Calculated properties

SnSeTe (space group P-3m1) by HSE06+D3(BJ) → theoretical bandgap 0.0 eV
Mn3PtPdNi7 (space group Pmmm), under 6 GPa pressure by SOGGA → theoretical bandgap 0.0 eV
KTiTe2 (space group R3m) by r²SCAN+SOC → theoretical bandgap 0.0 eV
ordered Sc0.8Al0.2N (space group I4/m) by HSE06 → theoretical bandgap 1.3 eV
ordered Ga0.5Al0.5P0.5As0.5 (space group Pmm2), under biaxial strain of -1% in the (001) plane by GW (G0W0 from r²SCAN) → theoretical bandgap 1.9 eV
La3Rh2ZnGa2 (space group Amm2) by HSE12s → theoretical bandgap 0.0 eV
D03 Cu3Sn, under 8 GPa pressure by TM → theoretical bandgap 0.0 eV [experiment: Cu3Sn (Cmcm) at ambient pressure: band gap = 0 eV (metallic, no gap)]
MgV5O12 (space group C2) by HSE06 → theoretical bandgap 0.7 eV
H2Zn2O3 (space group P-3m1) by QSGW → theoretical bandgap 5.0 eV
IrNi5 (space group P-62m), under 16 GPa pressure by HSE06 → theoretical bandgap 0.0 eV
HfPt3 (space group Pm-3m), keeping the CrPt3 lattice by HSE12s → theoretical bandgap 0.0 eV
SrAuGe3 (space group I4mm) by LDA → theoretical bandgap 0.0 eV
Ca2NbN3 (space group C2/c), under biaxial strain of -1% in the (010) plane by HSE06 → theoretical bandgap 3.3 eV
FrCrS2 (space group R-3m), spins up-up-down-down by WC+U → theoretical bandgap 1.3 eV
AlNbO4 (space group Cmcm), on the lattice of AlVO4 by QSGW → theoretical bandgap 6.8 eV
VWB4 (space group Pmmm) by HSE06 → theoretical bandgap 0.0 eV
Ag2CeN2 (space group P-3m1), under biaxial strain of +1.2% in the (0001) plane by r²SCAN-L → theoretical bandgap 0.0 eV
perfluoropentacene (space group P21/c), under biaxial strain of -2% in the (010) plane by r²SCAN+rVV10 → theoretical bandgap 0.5 eV [experiment: C22F14 (P21/c): optical gap = 1.78 eV (film, spectroscopic ellipsometry)]
CsHgZnSe2 (space group Cmme) by PBEsol → theoretical bandgap 0.0 eV
Ca3Ag2Zn2P4 (space group P-3m1) by v2-sregTM → theoretical bandgap 0.0 eV
TiRh4Zn2Ge (space group P4/mmm), -2% biaxial strain in the (001) plane by MGGAC → theoretical bandgap 0.0 eV
Sc2Ga4AlInO12 (space group C2), -2% uniaxial strain along [100] by MVS → theoretical bandgap 3.7 eV
Ba2Y2Sn2O (space group I4/mmm), keeping the Ba2Y2Ge2O lattice by r²SCAN0 → theoretical bandgap 0.3 eV
Sc6WO12 (space group R-3) by HSE06 → theoretical bandgap 4.6 eV